First-principles data

formula & space group & case & theory & remark & result & measured \\
\hline
CaCP₂ & R3̄m, rhombohedral & - & PET-MAD-S 1.6 (machine-learned potential) & without LO-TO splitting & maximum zone-center phonon frequency (no LO-TO splitting) 1396 cm⁻¹ & - \\
Na₃Ag₃Sb₂ & R3̄m, rhombohedral & - & r2SCAN & doubtful & total (electronic + ionic) dielectric constant 24 & - \\
FeB & P-6m2 & - & SCAN & - & mean density of states in a window of roughly ±0.2 eV centred on EF 0.395 states/eV per atom; ⟨vF⟩ 3.990 10⁵ m/s & - \\
SrIn₃ & R3̄m, rhombohedral & - & PBEsol & - & compression modulus 33 GPa & - \\
Zr3In3Al2 & P-62m & on the lattice of Ti3In3Al2 & LDA (VWN) & - & mean density of states in a window of roughly ±0.2 eV centred on EF 0.612 states/eV per atom & - \\
Ga₂Te₅ & I4/m, tetragonal & - & DD-PBE0 & - & calculated VBM–CBM gap 1.4 eV & Ga2Te5 (I4/m): smallest direct gap = 1.36 eV (film, optical absorption corrected for scattering) \\
CdZnTe2 & Pmm2 & +2% biaxial strain in the (001) plane, other dimensions held & GW (G0W0@r2SCAN) & - & calculated VBM–CBM gap 1.7 eV & - \\
wurtzite AlP & P6₃mc, hexagonal & - & GLLB-SC & - & calculated VBM–CBM gap 3.3 eV & AlP (F-43m): band gap = 2.45 eV (300 K, indirect) \\
NiZrO3 & R-3 & - & PBEsol+DMFT & - & largest long-lived d-shell local moment in the paramagnetic state 1.882 μB; maximum equal-time d-shell moment 1.917 μB & - \\
MgSbS₂Br & C2/m, monoclinic & - & HSE06 & - & calculated VBM–CBM gap 2.6 eV & - \\
YZrCu₂ & Fm3̄m, cubic & - & r2SCAN & - & heat of formation -0.1 eV/atom & - \\
CdHg₂Zn₂Te₅ & R3m, rhombohedral & - & B1WC & - & calculated VBM–CBM gap 0.7 eV & - \\
BiSbS3 & Pmn21 & - & rVV10 & - & lowest optical phonon frequency at Γ (imaginary shown as negative) 15.82 cm⁻¹ & - \\
YAgSn₂S₄ & P2/m, monoclinic & +2% uniaxial strain parallel to [001] & r2SCAN & doubtful & average high-frequency dielectric constant 11.03; polarization-averaged long-wavelength refractive index 3.321 & - \\
ZnCrF6 & R-3 & +1.2% uniaxial strain along [0001] & HSE06 & - & magnetic moment per atom 0.2 μB/atom & - \\
delta-AuSn & P63/mmc & - & HSE06 & - & mean density of states in a window of roughly ±0.4 eV centred on EF 0.288 states/eV per atom & - \\
Sc₂RuNi & Fm3̄m, cubic & - & PET-OMat-S (machine-learned potential) & - & heat of formation -0.5 eV/atom & - \\
LiZnNO4 & I-4 & - & HSE06 & - & calculated minimum direct band gap 7.191 eV & - \\
Pb₅SSe₃Te & I4mm, tetragonal & uniaxially strained by -2.25% along [001], zero transverse strain & PBEsol & doubtful: the gap is so narrow that the bands may be crossed or inverted & calculated minimum direct band gap 0.088 eV & - \\
Mg₂Zn₂SeTe₃ & P4̄m2, tetragonal & lattice parameters set to Cd₂Zn₂SeTe₃ values & vdW-DF & without LO-TO splitting & maximum zone-center phonon frequency (no LO-TO splitting) 289 cm⁻¹ & - \\
TlScF6 & R-3 & +1.2% uniaxial strain along [0001] & PBEsol & - & total (electronic + ionic) dielectric constant 8 & - \\
CaRhPtO6 & P312 & - & optB88-vdW & - & magnetic moment per atom 0.3 μB/atom & - \\
SrCaO2 & I41/amd & +1.5% uniaxial strain along [110] & r2SCAN & - & calculated minimum direct band gap 3.931 eV & - \\
PbZn₃Se₂Te₂ & Cm, monoclinic & - & PET-OMat-S (machine-learned potential) & - & heat of formation -0.3 eV/atom & - \\